Computed values

With r2SCAN+rVV10, we obtain for monoclinic Na₃YBr₆ (P2₁/c) an average volume per atom of 28.6 Å^3/atom. Calculations on rhombohedral BaMn₂(PO₄)₂ (R3̄) with r2SCAN+U yield an average volume per atom of 12.7 Å^3/atom. With r2SCAN+rVV10, we obtain for rhombohedral TeSe₂ (R3̄m) an average volume per atom of 27.7 Å^3/atom. With r2SCAN+rVV10, we obtain for rhombohedral HgZnSeS (R3m) an average volume per atom of 23.9 Å^3/atom. Calculations on monoclinic AgAuO₂ (P2₁/c) with DFT (r2SCAN) yield an average volume per atom of 14.5 Å^3/atom. Calculations on monoclinic ordered Hg₀.₅Zn₀.₅Te (Cm) with r2SCAN+rVV10 yield an average volume per atom of 31.2 Å^3/atom. Calculations on orthorhombic Sr₂InGaS₅ (Cmc2₁) with DFT (r2SCAN) yield an average volume per atom of 23.4 Å^3/atom. With DFT (r2SCAN), we obtain for proustite Ag₃AsS₃ an average volume per atom of 21.7 Å^3/atom. Measurements on it find a volume of 21.03 Å³/atom (300 K, diffraction). Calculations on trigonal SrZnO₂ (P3₁21) with DFT (r2SCAN) yield an average volume per atom of 15.2 Å^3/atom. In experiments on SrZnO2 (Pnma), the volume is 13.90 Å³/atom (diffraction). With DFT (r2SCAN), we obtain for monoclinic Y₂Ag₃ScS₆ (C2/m) an average volume per atom of 22.1 Å^3/atom. Calculations on orthorhombic Ag₂CdSiTe₂Se₂ (Fmm2) with r2SCAN+rVV10 yield an average volume per atom of 28.1 Å^3/atom. Calculations on orthorhombic Mn₃As (Cmcm) with DFT (r2SCAN) yield an average volume per atom of 15.3 Å^3/atom. With DFT (r2SCAN), we obtain for tetragonal Hf₂Si (I4/mcm) an average volume per atom of 18.5 Å^3/atom. Calculations on orthorhombic PbTi₂O₅ (Pmmn) with DFT (r2SCAN) yield an average volume per atom of 13.8 Å^3/atom. Calculations on tetragonal Mn(AsF₆)₂ (I4̄2d) with r2SCAN+U yield an average volume per atom of 14.3 Å^3/atom. Calculations on hexagonal Re₃N (P6̄m2) with DFT (r2SCAN) yield an average volume per atom of 12.2 Å^3/atom. Calculations on monoclinic NiPtSi₂ (P2₁/m) with DFT (r2SCAN) yield an average volume per atom of 13.5 Å^3/atom. With r2SCAN+U, we obtain for TlFe3(SO4)2(OH)6 (R-3m) an average volume per atom of 10.6 Å^3/atom. When TlFe3(SO4)2(OH)6 (R32) is measured, the volume is 10.48 Å³/atom (183 K, diffraction). With r2SCAN+rVV10, we obtain for Ba2PCl (R-3m) an average volume per atom of 34.8 Å^3/atom. When it is measured, the volume is 35.15 Å³/atom (diffraction). Calculations on monoclinic TbAg(C₂O₄)(SO₄)·H₂O (C2/m) with r2SCAN+rVV10 yield an average volume per atom of 11.8 Å^3/atom. With r2SCAN+rVV10, we obtain for tetragonal Mg₄TeSe₂S (P4̄m2) an average volume per atom of 26.8 Å^3/atom. Calculations on SnTe (Pm-3m) with r2SCAN+rVV10 yield an average volume per atom of 28.6 Å^3/atom. Experiment gives SnTe (Fm-3m) a volume of 31.11 Å³/atom (diffraction). Calculations on monoclinic Bi₄Ti₃O₁₂ with DFT (r2SCAN) yield an average volume per atom of 12.9 Å^3/atom. When Bi4Ti3O12 (Fmmm) is measured, the volume is 12.97 Å³/atom (diffraction). With r2SCAN+rVV10, we obtain for CdZnSe2 (R3m) an average volume per atom of 25.3 Å^3/atom.